{"formula": "Ta2Se5", "sg": "C2/c", "xc": "DFT (r2SCAN)", "density [g/cm³]": 7.244, "mean distance to the nearest neighbour [Å]": 2.437, "lattice constant a [Å]": 15.77, "lattice constant b [Å]": 6.546, "lattice constant c [Å]": 6.949, "β of the conventional cell [°]": 104.6}
{"formula": "FeRuCuAl3", "sg": "I4/mmm", "xc": "DFT (r2SCAN)", "density [g/cm³]": 6.609, "mean distance to the nearest neighbour [Å]": 2.503, "lattice constant a [Å]": 4.212, "lattice constant c [Å]": 17.07, "mean distance from Fe to its 14 nearest neighbours [Å]": 2.698, "mean distance from Ru to its 14 nearest neighbours [Å]": 2.699}
{"formula": "Y2ZnC", "sg": "P63/mmc", "xc": "DFT (r2SCAN)", "density [g/cm³]": 5.046, "mean distance to the nearest neighbour [Å]": 2.652, "lattice constant a [Å]": 3.664, "lattice constant c [Å]": 14.45, "mean distance from the Y site to its 3 nearest neighbours [Å]": 2.500}
{"formula": "InAl2P2As", "sg": "P3m1", "xc": "DFT (r2SCAN)", "density [g/cm³]": 3.688, "mean distance to the nearest neighbour [Å]": 2.402, "lattice constant a [Å]": 4.018, "lattice constant c [Å]": 9.842, "mean distance from the In site to its 4 nearest neighbours [Å]": 2.537}
{"formula": "Ga2Al4InP7", "sg": "Cm", "xc": "hybrid DFT (HSE06)", "density [g/cm³]": 3.247, "mean distance to the nearest neighbour [Å]": 2.378, "lattice constant a [Å]": 27.94, "lattice constant b [Å]": 3.910, "lattice constant c [Å]": 5.531, "β of the conventional cell [°]": 101.4}
{"formula": "TaTiZn4", "sg": "Pmmm", "xc": "DFT (r2SCAN)", "density [g/cm³]": 9.076, "mean distance to the nearest neighbour [Å]": 2.561, "lattice constant a [Å]": 2.921, "lattice constant b [Å]": 4.211, "lattice constant c [Å]": 7.294, "mean distance from the Ta site to its 14 nearest neighbours [Å]": 2.852}
{"formula": "Li2CdSn", "sg": "F-43m", "xc": "DFT (r2SCAN)", "density [g/cm³]": 5.253, "mean distance to the nearest neighbour [Å]": 2.930, "lattice constant a [Å]": 6.766, "mean distance from the Cd site to its 8 nearest neighbours [Å]": 2.930, "observed": "a = 6.727 Å (experimental value quoted from Pobitschka and Schuster)"}
{"formula": "ScInO3", "sg": "P6_3/mmc", "xc": "hybrid DFT (HSE06)", "density [g/cm³]": 5.362, "mean distance to the nearest neighbour [Å]": 2.105, "lattice constant a [Å]": 3.474, "lattice constant c [Å]": 12.31, "mean distance from the Sc site to its 6 nearest neighbours [Å]": 2.209}
{"formula": "SrCa3Hg8", "sg": "Cm", "xc": "DFT-PBEsol", "density [g/cm³]": 10.00, "mean distance to the nearest neighbour [Å]": 2.994, "lattice constant a [Å]": 9.853, "lattice constant b [Å]": 7.172, "lattice constant c [Å]": 9.834, "β of the conventional cell [°]": 120.0}
{"formula": "NiSn", "sg": "Pmmn", "xc": "DFT-PBEsol", "density [g/cm³]": 9.058, "mean distance to the nearest neighbour [Å]": 2.509, "lattice constant a [Å]": 3.519, "lattice constant b [Å]": 3.553, "lattice constant c [Å]": 5.201, "mean distance from the Sn site to its 6 nearest neighbours [Å]": 2.622}
{"formula": "Rb3WO3F3", "sg": "R3", "xc": "hybrid DFT (HSE06)", "density [g/cm³]": 4.641, "mean distance to the nearest neighbour [Å]": 2.184, "lattice constant a [Å]": 6.504, "lattice constant c [Å]": 15.97, "mean distance from the W site to its 3 nearest neighbours [Å]": 1.768}
{"formula": "LaPdGa2Si", "sg": "I4mm", "xc": "DFT (r2SCAN)", "density [g/cm³]": 7.052, "mean distance to the nearest neighbour [Å]": 2.583, "lattice constant a [Å]": 4.302, "lattice constant c [Å]": 10.51, "mean distance from the Ga site to its 4 nearest neighbours [Å]": 2.592}